Simulation summary

1. InGa3AsSb3 (space group R3m): DFT (PBEsol) (remark: without LO-TO splitting) highest Γ-point phonon frequency 243 1/cm
2. CoNiAg (space group I4mm): MACE-MPA-0 (machine-learned potential) heat of formation 0.24 eV atom⁻¹
3. Pt2Mo-type VNi2, +1% uniaxial strain along [001]: r²SCAN+rVV10 V/N 11.0 Å³/atom; vs experiment: unstrained VNi2 (Immm): volume = 11.57 Å³/atom (diffraction)
4. CsKS (space group F-43m): DFT (PBEsol) (remark: doubtful) hole conductivity effective mass (directional harmonic mean) 2.176 mₑ